DFT results

With PBEsol+DMFT, we obtain for Ga10RhIr3Ba2 in Cm a computed band gap of 0.0 eV. With GGA-PBEsol, we obtain for Ni substituting for Ge in D019 Fe3Ge in P63/mmc (1 in 6) a density of states within about 0.4 eV of the Fermi level of 0.954 states/eV per atom, a spin polarisation near the Fermi level of -2.36 %, a net spin moment of the cell of 37.05 μB and a largest spin moment on one atom of 2.096 μB. Calculations on the neutral Ar interstitial in PtNaRbF6 in P312 (27-site supercell) with GW (G0W0@r2SCAN) yield a computed widest gap near the Fermi level of 7.459 eV and a computed gap between filled and empty levels of 7.459 eV. With vdW-DF3-opt2, we obtain for a (11-20) slab of 3R-CuScO2 (9.6-Å-thick slab) a computed band gap of 2.3 eV. As measured, bulk CuScO2 (3-layer polytype, R-3m) has an optical gap of 3.88 eV (powder, UV-vis absorption spectra). With HSE, we obtain for a (001) surface slab of AlW (~12 Å thick ({100} of the parent cubic lattice), outermost Al replaced by Cu) a work function of 4.7 eV. With GGA-PBEsol, we obtain for a (110) slab of Ir3V2Mg in P4/mmm (9.9-Å-thick slab) a work function of 4.7 eV. With GGA-PBEsol, we obtain for a (100) slab of WTa2ZrC4 in I-4m2 (6.7-Å-thick slab) a work function of 3.5 eV. Calculations on a neutral O interstitial in NaAlPH in P63mc (72-atom cell) with r²SCAN yield a largest shift of a host atom of 1.109 Å. Calculations on Ga3Al2P3Sb2 in R3m with HSE yield a computed smallest direct gap of 0.397 eV. With HISS, we obtain for a (001) film of Sc2TaNbGe2 (about 15 Å thick, with Zr for the outermost Sc) a work function of 2.7 eV. With SevenNet-0 (machine-learned potential), we obtain for WTa6C7 in C2/m a shear modulus (Hill average) of 107.9 GPa, a Young's modulus (Hill average) of 291.1 GPa, a Poisson's ratio (Hill average) of 0.349, a longitudinal speed of sound in a polycrystal of 5.683 km/s, a transverse speed of sound in a polycrystal of 2.737 km/s and an elastic Debye temperature of 410.1 K. Calculations on the neutral O interstitial in LaGeI in P-3m1 (24-site supercell) with LDA yield a density of states within about 0.4 eV of the Fermi level of 0.234 states/eV per atom. With PET-OMAD-S (machine-learned potential), we obtain for a neutral S-site vacancy in Sn2Pb2SSe3 in R-3m (32-atom supercell, elemental reference states) a formation energy of 1.9 eV. With LDA, we obtain for the (11-20) surface of TiV2NiSi2 in R-3m (7.4 Å film) a work function of 4.3 eV. Calculations on a neutral Ge vacancy in Ge2Si in I41/amd (30-atom cell, Ge-rich) with r²SCAN yield a formation energy of 3.6 eV. Calculations on a (100) slab of NiMnCaP2 in I-4m2 (3.8-Å-thick slab) with rMS-RPBEl yield a work function of 3.1 eV. With r²SCAN, we obtain for In substituting for Au in Hf2AuN in P63/mmc (1 in 8) a substitution energy of 0.2 eV. Calculations on a neutral Zn interstitial in Pd3ZnO6 in Cmmm (40-atom cell) with HSE yield a computed widest gap near the Fermi level of 0.838 eV and a computed gap between filled and empty levels of 0.000 eV. Calculations on InSn in P-6m2 with optPBE-vdW (remark: doubtful: it includes the strain energy of another functional's geometry) yield a formation energy of 0.1 eV per atom. With PBEsol+D3, we obtain for a (100) slab of GaAu in Pnma (12.1-Å-thick slab) (remark: doubtful) a density of states within about 0.2 eV of the Fermi level of 0.325 states/eV per atom. With MEAM (force field), we obtain for MnNi in Pmma a volume of 12 Å³ per atom. As measured, MnNi (P4/mmm) has a volume of 11.89 Å³/atom (diffraction). Calculations on a neutral N-site vacancy in ZnHgC4N4Se4 in P1 (28-atom supercell, elemental reference states) with r²SCAN (remark: doubtful: it relaxed to a cell whose proportions differ from the given one's by over 8%) yield a formation energy of 3.0 eV. With LDA, we obtain for AlAgTlF5 in Imm2 (remark: doubtful: it includes the strain energy of another functional's geometry) an energy of mixing from Tl2AlF5 and Ag2AlF5 in the I4mm structure of 23.32 meV/atom. With r2SCAN+rVV10, we obtain for IrY2LaO7 in Cmcm a net magnetic moment of 0.2 μB per atom. Calculations on a freestanding sheet of AlGaSe2 with N12 (remark: doubtful) yield an ionization potential of 5.2 eV. Calculations on Se substituting for P (site 4 of 7) in Al6BP7 in R3m (1 in 21) with LDA (remark: doubtful: it includes the strain energy of another functional's geometry) yield a substitution energy of 0.5 eV. Calculations on Zn2SeTe in R3m with r²SCAN yield a computed band gap of 1.0 eV. In experiments on ZnSe0.5Te0.5 (alloy, F-43m), the band gap is 2.12 eV. Calculations on Al substituting for Pt in L12 InPt3 in Pm-3m (1 in every 24 substituted) with r²SCAN yield a density of states within about 0.4 eV of the Fermi level of 0.521 states/eV per atom. With r2SCAN+SOC, we obtain for Bi2CuTi4 in I4/mcm a density of states within about 0.4 eV of the Fermi level of 1.160 states/eV per atom. With HSE, we obtain for As substituting for Se in a sheet of Bi2S2Se (1 in every 7 substituted) a computed widest gap near the Fermi level of 1.051 eV, a computed gap between filled and empty levels of 0.336 eV, a net spin moment of the cell of 1 μB and a largest spin moment on one atom of 0.372 μB. With r²SCAN, we obtain for Ag substituting for Nb in Nb3S4 in P63/m (1 in 12) a lattice constant a of 9.675 Å, a lattice constant c of 3.439 Å, a mean distance from the doped site to its 8 nearest neighbours of 2.768 Å and a change in volume per atom of 2.401 %. With GGA-PBEsol, we obtain for NbW2Mo in F-43m a formation energy of -0.1 eV per atom.